Computed values

PdAuSn<sub>2</sub> [P-3m1, no. 164], at 2 GPa by SevenNet-l3i5 (machine-learned potential) => Hill shear modulus 17.23 GPa, Young's modulus (Voigt–Reuss–Hill average) 48.70 GPa, C11 110.7 GPa, C12 90.86 GPa, C13 75.41 GPa, C33 133.6 GPa
In<sub>3</sub>Te<sub>4</sub> [R-3m, no. 166] by r²SCAN+D3(BJ) => mean atomic volume 31.0 Å³ per atom
Gd2S3-type yttrium oxide [Pnma, no. 62], at 5 GPa by PBEsol => theoretical energy band gap 2.61 eV [observed: Y2O3 (Ia-3) at ambient pressure: band gap = 5.6 eV (approximate)]
GeTe<sub>3</sub> [P2<sub>1</sub>/m, no. 11] by r²SCAN+rVV10 => mean radius of the first coordination shell around the tellurium site 2.972 Å
tin diselenide [R-3m, no. 166], [11-20] axis strained uniaxially by +1% by rMS-RPBEl => theoretical smallest direct gap 0.922 eV [observed: unstrained SnSe2 (P-3m1): smallest direct gap = 1.62 eV (optical measurement)]
ScZrP<sub>2</sub> [Fd-3m, no. 227] by r2SCAN => mean density of states in a window of roughly ±0.4 eV centred on E<sub>F</sub> 0.346 states/eV per atom, E − E(R-3m ordering) -0.051 meV atom⁻¹
SnGeSe<sub>2</sub> [Imma, no. 74] by OFR2 => E<sub>form</sub> -0.28 eV per atom
CaGaF<sub>5</sub> [Immm, no. 71] by r2SCAN => mass per unit volume 3.376 g/cm³, mean NN distance 1.928 Å, cell parameter a 3.832 Å, length of lattice vector b 6.486 Å, unit-cell parameter c 8.105 Å, mean distance between the calcium site and the 2 closest atoms 2.198 Å